Calculated properties

| crystal | space group | case | theory | calculated band gap [eV] | measured |
|---|---|---|---|---|---|
| Hf4SSe6Te | No. 6 | (001) biaxial strain, ε∥ = +2.4%, ε⊥ = 0 | PBE0 | 1.26 | - |
| FeSi-type RuSi | No. 198 | +3% strain applied along the [111] axis | rSCAN | 0.24 | unstrained RuSi (P213): band gap = 0.26 eV (electrical transport) |
| rock-salt HNi | - | - | DFT-PBE | 0.00 | - |
| intermetallic RuFe2Ni | No. 123 | - | DFT-PBE | 0.00 | - |